Simulation summary

Calculations on Tb2GdNi9In6 intermetallic in P-62m with PBE+U yield a cell volume per atom of 17.6 Å^3/atom. With GGA-PBEsol, we obtain for H2Mg2SiO5 in Imm2 (-1% biaxial strain in the (001) plane) a cell volume per atom of 11.5 Å^3/atom. With MACE-MPA-0 (machine-learned potential), we obtain for ordered PbS0.8Se0.2 in Immm a cell volume per atom of 27.9 Å^3/atom. With GFN1-xTB (tight binding), we obtain for ordered W0.25Mo0.75S2 in P-6m2 (+0.5% biaxial strain in the (0001) plane) (remark: doubtful: it relaxed to a cell whose proportions differ from the given one's by over 8%) a cell volume per atom of 17.7 Å^3/atom. Calculations on GeSi5 in C2/m (-3% uniaxial strain along [010]) with GFN1-xTB (tight binding) yield a cell volume per atom of 22.1 Å^3/atom. Experimentally, Au3Cd (P4/mmm) has a volume of 17.46 Å³/atom (diffraction). With PET-OMAD-S (machine-learned potential), we obtain for Au3Cd intermetallic in Fm-3m a cell volume per atom of 17.5 Å^3/atom. As measured, Ge (Fd-3m) has a volume of 22.64 Å³/atom (298 K, diffraction). Calculations on diamond-cubic germanium in Fd-3m with PBE+D3(BJ) yield a cell volume per atom of 23.4 Å^3/atom. As measured, unstrained BAsO4 (I-4) has a volume of 11.26 Å³/atom (diffraction). Calculations on cristobalite-type boron arsenate (+1% biaxial strain in the (110) plane) with DFT-LDA yield a cell volume per atom of 11.1 Å^3/atom.